When PdPt$_{3}$Sn$_{8}$ in Pm-3m, cubic is calculated with r2SCAN, the formation energy is -0.4 eV atom⁻¹.
We ran N12-SX on Hg$_{4}$MgSeTe$_{4}$ (010) in Imm2, orthorhombic (9.1 Å thin film) and found that its EA is 4.0 eV.
When Ge$_{2}$Mo$_{2}$Si$_{8}$W$_{3}$ (110) in C2/m, monoclinic (7.8 Å thin film) is calculated with LDA, the electronic DOS in a window of about ±0.2 eV centered on the Fermi energy is 0.462 states/eV per atom.
Experimentally, bulk Ge2SrZn2 (I4/mmm) has a band gap of 0 eV (metallic, no gap). We ran HSE12s on Ge$_{2}$SrZn$_{2}$ (100) in P4/nmm, tetragonal (6.5 Å thin film) and found that its theoretical E$_{g}$ is 0.0 eV.
When AlBN$_{2}$ (11-20) in R3m, rhombohedral (5.7 Å thin film) is calculated with SCAN+rVV10, the EA is 2.4 eV.
We ran rVV10 on a neutral oxygen interstitial in Nb$_{2}$Se$_{8}$TaW in Pmm2, orthorhombic (periodic cell with 24 atoms) and found that its electronic DOS in a window of about ±0.4 eV centered on the Fermi energy is 0.491 states/eV per atom.
We ran LDA on O$_{4}$SbSc (001) in P2$_{1}$/c, monoclinic (5.3 Å thin film) and found that its IP is 7.0 eV.
We ran PBEsol on CoMn$_{3}$Si (001) in P2$_{1}$3, cubic (6.0 Å thin film) (remark: doubtful: the cells may be in different spin or electronic states, so their differences needn't come from the stated change) and found that its electronic DOS in a window of about ±0.2 eV centered on the Fermi energy is 1.057 states/eV per atom and its spin polarization around the Fermi energy is 4.83 %.
When IrSiTi in P31m, trigonal is calculated with r2SCAN, the electronic DOS in a window of about ±0.4 eV centered on the Fermi energy is 0.574 states/eV per atom.
When Al$_{2}$Au$_{2}$U (110) in Cmme, orthorhombic (4.3 Å thin film) is calculated with LDA (remark: not the ground state; doubtful: the result may have an error that comes from the set-up or the analysis), the largest atomic spin magnetic moment is 2.292 Bohr magnetons.
We ran PET-OMAD-S (machine-learned potential) on Al substituting for Si (site 4 of 5) in SnSi9 in Cm (1 in 45) and found that its substitution energy is 0.4 eV.
We ran r2SCAN on a silver substitutional on copper in CuSbYb in P6$_{3}$/mmc, hexagonal (1/8 substitution) and found that its cell parameter a is 4.462 Å, its cell length c is 7.870 Å, its mean dopant–neighbour distance over the 3 closest atoms is 2.679 Å and its atomic volume change ΔΩ/Ω$_{0}$ is 1.430 %.
When a neutral Cu vacancy (site 1 of 4) in Au2Cu4Sn3Bi3 in P3m1 (36-atom cell) is calculated with PBEsol, the electronic DOS in a window of about ±0.4 eV centered on the Fermi energy is 0.418 states/eV per atom.
We ran r2SCAN on FeLa$_{2}$OsSi$_{4}$ in Pm, monoclinic and found that its cell volume per atom is 19 Å^3/atom.
We ran r2SCAN+D3(BJ)-ATM on the (101) surface of Sc2BiO2 in I4/mmm (3.5 Å film) and found that its specific surface energy is 1.0 J/m2.
When bct Sn (101) in I4/mmm, tetragonal (7.7 Å thin film) is calculated with r2SCAN (remark: doubtful), the electronic DOS in a window of about ±0.2 eV centered on the Fermi energy is 0.449 states/eV per atom.
When Bi$_{4}$Br$_{2}$Ca$_{4}$ClIO$_{8}$ in P1, triclinic is calculated with r2SCAN, the electron band mass is 0.67 m0.
In the lab, Bi2OS2 (P4/nmm) shows an optical gap of 0.99 eV (from a Tauc plot that assumes a direct transition, at an unstated temperature, by diffuse reflectance, on a powder). When Bi$_{2}$OS$_{2}$ in P4/nmm, tetragonal is calculated with DSH, the theoretical largest eigenvalue gap in the neighborhood of the Fermi level is 1.282 eV and the theoretical energy gap between occupied and unoccupied states is 1.282 eV.
We ran HSE12s on LaMgRhSi$_{2}$ in I-4m2, tetragonal and found that its electronic DOS in a window of about ±0.4 eV centered on the Fermi energy is 0.343 states/eV per atom.
When neutral interstitial aluminum in Al$_{4}$Au$_{4}$Ba$_{3}$ in I-42m, tetragonal (pure-element reservoirs, 33-atom supercell) is calculated with HSE06 (remark: doubtful: it includes the strain energy of another functional's geometry), the formation enthalpy is 1.2 eV.
When Se$_{6}$Sn$_{5}$ (010) in C2/m, monoclinic (18.4 Å thin film) is calculated with SevenNet-l3i5 (machine-learned potential), the specific surface energy is 0.4 J/m2.
When a neutral Co vacancy in Ta2CoAl3 in P63/mmc (36-atom cell) is calculated with r2SCAN, the electronic DOS in a window of about ±0.4 eV centered on the Fermi energy is 0.675 states/eV per atom.
When a ruthenium substitutional on iridium in CoGa$_{4}$Ir$_{2}$ in R-3m, rhombohedral (1/8 substitution) is calculated with PET-OMat-S (machine-learned potential), the substitution energy is 0.6 eV.
We ran N12 on Al$_{2}$GaSb$_{3}$ in P2, monoclinic and found that its theoretical largest eigenvalue gap in the neighborhood of the Fermi level is 0.645 eV and its theoretical energy gap between occupied and unoccupied states is 0.645 eV.
When a substitutional lanthanum dopant in bcc W (12.5% La-doped) is calculated with HSE03, the electronic DOS in a window of about ±0.4 eV centered on the Fermi energy is 0.503 states/eV per atom.
When Ca$_{4}$GeSe$_{5}$ in I4, tetragonal is calculated with LDA (remark: doubtful: it includes the strain energy of another functional's geometry), the formation energy is -1.7 eV atom⁻¹.
When Cd$_{2}$Se$_{5}$Zn$_{3}$ (11-20) in R3m, rhombohedral (6.1 Å thin film) is calculated with r2SCAN, the EA is 3.8 eV.
When a neutral carbon interstitial in S$_{8}$TaZr$_{3}$ in R-3m, rhombohedral (periodic cell with 24 atoms) is calculated with optB88-vdW, the electronic DOS in a window of about ±0.4 eV centered on the Fermi energy is 0.280 states/eV per atom.
We ran WC on Cl$_{2}$FRb (110) in P4/mmm, tetragonal (8.4 Å thin film) and found that its theoretical E$_{g}$ is 2.1 eV.
When a niobium substitutional on zirconium in Ge$_{3}$Ta$_{2}$Zr$_{3}$ in P6$_{3}$/mcm, hexagonal (1/12 substitution) is calculated with HSE06, the substitution energy is 0.9 eV.
When GePt$_{8}$ (100) in I4/mmm, tetragonal (12.4 Å thin film) is calculated with HSE06 (remark: doubtful: it includes the strain energy of another functional's geometry), the specific surface energy is 1.7 J/m2.
When the (11-20) surface of Ag5Al3 in R3m (7.3 Å film) is calculated with HISS (remark: doubtful: it includes the strain energy of another functional's geometry), the specific surface energy is 0.9 J/m2.